Sb2Ga3N3As2 (R3m); rev-vdW-DF2; formation energy: -0.15 eV per atom
α-Zr, +3% isotropic strain within the (10-10) plane; EAM (force field); volume: 23.9 Å³ per atom [expt.: unstrained Zr (P63/mmc): volume = 23.28 Å³/atom (diffraction)]
AlGaInP$_{3}$ (P3m1, No. 156); PET-MAD-S 1.6 (machine-learned potential); volume: 22.1 Å³ per atom
TiMoCN (Pm, No. 6); optB86b-vdW (remark: doubtful: it includes the strain energy of another functional's geometry); formation energy: -0.90 eV per atom
Ru$_{8}$La$_{3}$B$_{6}$ (Fmmm, No. 69); DFT-r2SCAN; lattice constant a: 5.560 Å; lattice constant b: 9.784 Å; lattice constant c: 17.56 Å; density: 8.971 g/cm³; mean distance to the nearest neighbour: 2.332 Å; shortest distance from La to its first shell of neighbours: 3.054 Å [expt.: a = 5.561, b = 9.803, c = 17.552 Å (single crystal, 295 K, single-crystal X-ray diffraction, on the paper's own axes)]
Cr (Fm-3m); ADP (force field); volume: 13.4 Å³ per atom [expt.: volume = 12.46 Å³/atom (diffraction)]
GaN (P6$_{3}$/mmc, No. 194); PW91; calculated band gap: 1.38 eV [expt.: GaN (wurtzite, P63mc): band gap = 3.4 eV (at Γ)]
w-AlN, +1.5% biaxial (0001) strain at constant perpendicular cell length; DFT-PBEsol; lowest optical phonon at the zone centre (negative if imaginary): 238.1 cm⁻¹; mean electronic relative permittivity: 4.641 [expt.: unstrained AlN (P63mc): electronic permittivity = 4.6]
TaBiSn$_{2}$O$_{6}$ (Amm2, No. 38); MACE-MPA-0 (machine-learned potential); formation energy: -1.87 eV per atom
Cd$_{2}$PCl, two-dimensional (2D) nanosheet, ε$_{yy}$ = +2.4%, other strain components zero, y in-plane and ⊥ shortest lattice vector; PBE+D3 (remark: doubtful); ionization potential: 4.52 eV
AlLiPI (P6$_{3}$mc, No. 186), -1% isotropic strain within the (0001) plane; PBE+D3 (remark: doubtful); density of states within about 0.2 eV of the Fermi level: 0.151 states/eV per atom
ZrSiO$_{4}$ (I4$_{1}$/amd, No. 141), uniaxial strain ∥ [001]: +1.5%; DFT-PBEsol; lattice constant a: 6.587 Å; lattice constant c: 6.076 Å; density: 4.619 g/cm³; mean distance to the nearest neighbour: 1.718 Å; shortest distance from Zr to its first shell of neighbours: 2.119 Å; longest distance from Zr to its first shell of neighbours: 2.293 Å [expt.: unstrained ZrSiO4 (zircon, I41/amd): a = 6.59, c = 5.99 Å; unstrained ZrSiO4 (α, I41/amd): density = 4.7 g/cm³]
HfZrSn$_{2}$O$_{6}$ (R3m, No. 160); MACE-MPA-0 (machine-learned potential); bulk modulus: 116 GPa
AlBN$_{2}$ (Cm, No. 8); HSEsol; calculated band gap: 1.87 eV
W$_{4}$S$_{3}$Se$_{5}$ (Cm, No. 8), +1.5% biaxial (100) strain at constant perpendicular cell length; GFN1-xTB (tight binding); hole mass (harmonic mean over directions): 0.678 m_e; energy relative to the unstrained cell: 5.389 meV/atom; mean in-plane stress, positive in tension: 3.088 GPa
Se (Pbam, No. 55); DFT (LDA) (remark: doubtful: it includes the strain energy of another functional's geometry); energy relative to the P3121 structure: 74.34 meV/atom
ZrSiS (P4/nmm, No. 129), -0.8% isotropic strain within the (110) plane; DFT-PBEsol (remark: without LO-TO splitting); highest zone-center phonon frequency: 388 cm⁻¹ [expt.: unstrained ZrSiS (tetragonal PbFCl-type, P4/nmm): highest zone-centre phonon = 347 cm⁻¹ (single crystal, 300 K, Raman spectroscopy)]
VTaTiSi$_{6}$ (P2, No. 3); DFT-PBE; volume: 13.9 Å³ per atom
ZnPtLa$_{2}$Ge$_{2}$ (P-6m2, No. 187); PET-OMAD-S (machine-learned potential); lowest optical phonon at the zone centre (negative if imaginary): 44.45 cm⁻¹
InAl$_{5}$N$_{6}$ (P-3m1, No. 164), applied [1-100]–[0001] shear of +5.4%; r2SCANh; calculated band gap: 4.22 eV
Ni$_{2}$PtFe (P-6m2, No. 187), uniaxial strain ∥ [1-100]: +2.4%; DFT-PBE; net magnetic moment: 1.08 μB per atom
CoRu (Cm, No. 8); DFT-PBE; density of states within about 0.2 eV of the Fermi level: 1.259 states/eV per atom; spin polarisation near the Fermi level: -3.61 %; largest spin moment on one atom: 0.839 μB
PdCo$_{4}$Fe$_{5}$ (P4/m, No. 83); EAM (force field); bulk modulus: 186 GPa
AgMn3NbO6 (R-3c); PBE+U; net magnetic moment: 0.00 μB per atom
BiCd$_{2}$Cl (R3m, No. 160); DFT-PBE; calculated band gap: 0.00 eV
NiH (Fm-3m, No. 225); DFT-r2SCAN (remark: without LO-TO splitting); highest zone-center phonon frequency: 549 cm⁻¹
AlSb (P4/mmm, No. 123), at the lattice parameters of SnSb; DFT-PBE; mean distance to the nearest neighbour: 2.961 Å; mean distance from the Al site to its 6 nearest neighbours: 3.129 Å
Ni2NCl (P-4m2); DFT-PBEsol; volume: 12.4 Å³ per atom
Y$_{2}$AgGe$_{2}$ (P4/mbm, No. 127); PET-OMat-S (machine-learned potential); elastic constant C44: 63.64 GPa; Poisson's ratio (Hill average): 0.257; longitudinal speed of sound in a polycrystal: 4.637 km/s; transverse speed of sound in a polycrystal: 2.653 km/s; elastic Debye temperature: 313.7 K
K2TaVO6 (Amm2); MACE-MPA-0 (machine-learned potential); bulk modulus: 88 GPa
ceria (CeO$_{2}$) (Fm-3m, No. 225); revPBE; lowest optical phonon at the zone centre (negative if imaginary): 242.4 cm⁻¹
MgB$_{2}$Br$_{8}$ (P-3m1, No. 164); PBEsol+D3; formation energy: -0.90 eV per atom